First-principles data

With rVV10, we obtain for C<sub>20</sub>H<sub>17</sub>ClN<sub>2</sub>O<sub>4</sub> (No. 1) (at 8 GPa) a computed electronic band gap of 2.76 eV.
With GW (G₀W₀@HSE06), we obtain for kyanite (Al<sub>2</sub>SiO<sub>5</sub>) (No. 2) a computed electronic band gap of 9.20 eV. As measured, it has a band gap of 9.4 eV (kyanite, 300 K, normal-incidence specular reflectance).
Calculations on C<sub>8</sub>H<sub>12</sub>S<sub>4</sub> (No. 2) (at 4.5 GPa) with B1WC yield a computed electronic band gap of 2.42 eV.
Calculations on Hf<sub>3</sub>PtSe<sub>8</sub> (No. 1) (under biaxial strain of -1% in the (001) plane) with HSE06+D3 yield a computed electronic band gap of 1.02 eV.
With HSE12s+SOC, we obtain for ScHfAu<sub>4</sub>Si<sub>2</sub> (No. 38) (under biaxial strain of -1.6% in the (001) plane) a computed electronic band gap of 0.00 eV.
With DFT-HSE06, we obtain for Li<sub>2</sub>HgSnS<sub>2</sub>Te<sub>2</sub> (No. 5) a computed electronic band gap of 1.90 eV.
Calculations on TiPd4Ge3 (I4/mmm) with DFT-HSE06 yield a computed electronic band gap of 0.00 eV.
With SG4, we obtain for AgSbTe (Pnma) a computed electronic band gap of 0.00 eV.
Calculations on CHF<sub>3</sub> (No. 173) (at 3 GPa) with r²SCAN+D3(BJ) yield a computed electronic band gap of 10.81 eV.
With DFT-HSE06, we obtain for epsilon-niobium(III) nitride (No. 194) (at 1.5 GPa) a computed electronic band gap of 0.00 eV. In the lab, NbN (Fm-3m) at ambient pressure shows a band gap of 0 eV (a metal, no gap).
Calculations on C6H8Cl2N2Pt (P2/c) with r²SCAN+rVV10 yield a computed electronic band gap of 1.80 eV.
With DFT-HSE06, we obtain for ordered In<sub>0.5</sub>Sc<sub>0.5</sub>N (No. 164) a computed electronic band gap of 2.08 eV.
With DFT-PBEsol, we obtain for BaCoO<sub>2</sub> (No. 67) (under biaxial strain of -0.75% in the (010) plane) a computed electronic band gap of 0.00 eV.
With MS2, we obtain for Pb<sub>2</sub>Si<sub>3</sub>O<sub>8</sub> (No. 12) a computed electronic band gap of 3.33 eV.
Calculations on HfO2 (Pmn21) (+1.12% shear strain between [100] and [010]) with DFT-HSE06 (remark: doubtful: the k-points may have missed a band edge, or a crossing of bands) yield a computed electronic band gap of 5.48 eV. Experiment gives unstrained HfO2 (monoclinic, P21/c) a band gap of 5.7 eV.
With MN15-L, we obtain for Mg<sub>3</sub>CoAu<sub>2</sub> (No. 123) a computed electronic band gap of 0.00 eV.